Calculated properties

formula; space group; system; theory; remark; result; expt.
rhombohedral InAlSn2O6; R3, No. 146; -; MACE-MPA-0 (machine-learned potential); -; volume 12.8 Å³ per atom; -
hexagonal TaHf5; P-62m, No. 189; -; rSCAN; doubtful: it includes the strain energy of another functional's geometry; formation energy 0.09 eV per atom; -
trigonal Sc2InGaO6; P-3m1, No. 164; +1.5% uniaxial strain along [0001]; PBE; -; "energy relative to the unstrained cell 1.778 meV/atom; uniaxial stress, positive in tension 3.242 GPa"; -
monoclinic TlPbI2Br; P2_1/m, No. 11; -; PBEsol; -; mean electron effective mass 0.30 electron masses; -
Hf9MoCr3Mn; P63/mmc; -; PBE; -; largest spin moment on one atom 0.490 μB; -
tetragonal RuCuAl4; P4/mmm, No. 123; -; r2SCAN; -; volume 16.4 Å³ per atom; -
cubic VNiSi; F-43m, No. 216; -; PBE; -; volume 13.8 Å³ per atom; -
wurtzite InN; P63mc; -; vdW-DF-C09; without LO-TO splitting; highest zone-center phonon frequency 543 cm⁻¹; InN (F-43m): highest zone-centre phonon 457 cm⁻¹ (film, Raman scattering)
orthorhombic AuNiIn8; C222, No. 21; -; WC; -; calculated band gap 0.00 eV; -
hexagonal V3S4; P6_3/m, No. 176; +1.6% uniaxial strain along [11-20], other dimensions held; PBE; -; "density of states within about 0.4 eV of the Fermi level 0.624 states/eV per atom; energy relative to the unstrained cell 1.664 meV/atom; uniaxial stress, positive in tension 2.100 GPa"; -
SC16 GaAs; Pa-3, No. 205; -; r2SCAN; -; "lattice constant a 6.963 Å; density 5.693 g/cm³; mean distance to the nearest neighbour 2.415 Å; shortest distance from As to its first shell of neighbours 2.415 Å; longest distance from As to its first shell of neighbours 2.512 Å"; GaAs (F-43m): density 5.32 g/cm³ (semi-insulating)
trigonal Al4Te2SeS; P3m1, No. 156; +2% uniaxial strain along [1-100]; PBE+D3(BJ); -; volume 26.8 Å³ per atom; -